Computed values

- ordered In₀.₇₅Al₀.₂₅P [Cm], -0.8% uniaxial strain along [001]: vdW-DF-cx computed E_g (direct) 1.085 eV [experimental value: In0.75Al0.25P (alloy, P63mc): band gap 2.05 eV (nanostructure, 300 K, cathodoluminescence)]
- GeSb₂Te₄ [R-3m]: rVV10 E_form 0.00 eV/atom [experimental value: formation enthalpy -79.14 kJ/mol (layered tetradymite-like, 298 K, silver-saturated, extrapolated from 455-505 K, EMF of galvanic cells)]
- ordered In₀.₆₂₅Al₀.₃₇₅N [P3m1]: PBEsol computed electronic band gap 0.50 eV
- BiSbSeTe₂ [R3m], at 3 GPa: HSE06@PBE (remark: doubtful: the gap is so narrow that the bands may be crossed or inverted) computed electronic band gap 0.03 eV
- ZrSiO₄ [P2/c], at 6 GPa: PBE0@PBE computed electronic band gap 6.16 eV [experimental value: ZrSiO4 (body-centred tetragonal, I41/amd) at ambient pressure: band gap 6.5 eV (approximate)]
- ordered In₀.₇₅Al₀.₂₅P₀.₇₅As₀.₂₅ [P3m1]: HSE06 computed E_g (direct) 1.412 eV
- GaAl2As3 [Imm2]: rev-vdW-DF2 hole effective mass m_h* harmonically averaged over directions 0.183 m_e
- WLi₈O₆ [R-3]: LDA (remark: doubtful) average DOS within approximately ±0.4 eV of the Fermi level 0.440 states/eV per atom
- HfGe [Fm-3m]: SevenNet-0 (machine-learned potential) K_0 106 GPa
- HfZn3 [Pm-3m]: RPBE (remark: without LO-TO splitting) highest optical phonon frequency at Γ 179 cm-1
- GeSSe [P3m1], on the lattice of SnSSe: LAK computed electronic band gap 0.44 eV
- Eu2MgSi2O7 [P-421m]: PBE+U lattice parameter a 8.092 angstrom, unit cell dimension c 5.234 angstrom [experimental value: a = 8.014, c = 5.171 Å (295 K, powder XRD)]
- ScB₅P₆ [Amm2]: PBE+D3(BJ) volume 15.5 A^3/atom
- VWS₂Se₂ [P3m1]: rev-vdW-DF2 magnetization M 0.13 μB/atom
- Bi2O2Se [I4/mmm], +3.6% biaxial strain in the (110) plane, other dimensions held: HSE06@PBE computed E_g (direct) 1.776 eV
- Ga₃B₃N₄P₂ [P3m1], on the lattice of Al3B3N4P2: vdW-DF-cx average DOS within approximately ±0.4 eV of the Fermi level 0.237 states/eV per atom
- ordered Al₀.₇₅In₀.₂₅N [Pm-3m]: r2SCAN E_form -0.80 eV/atom
- body-centered cubic K: revPBE volume 67.2 A^3/atom [experimental value: volume 75.62 Å³/atom (diffraction)]
- Cr₄Dy₉B [P6₃/mmc]: PBE volume 23.4 A^3/atom
- W3MoS6Te2 [Pm]: PET-OMAD-S+D3(BJ) (machine-learned potential) (remark: without LO-TO splitting) highest optical phonon frequency at Γ 434 cm-1
- Ni2InSb [Immm], at 6 GPa: PET-OMat-S (machine-learned potential) (remark: without LO-TO splitting) highest optical phonon frequency at Γ 160 cm-1
- B2 AlRu, +3% biaxial strain in the (001) plane, other dimensions held: CHGNet 0.3.0 (machine-learned potential) (remark: without LO-TO splitting) highest optical phonon frequency at Γ 128 cm-1
- NbVAg₂O₆ [R3]: PBE E_form -1.67 eV/atom
- spinel Co₃O₄, at 1.5 GPa: optB88-vdW magnetization M 0.00 μB/atom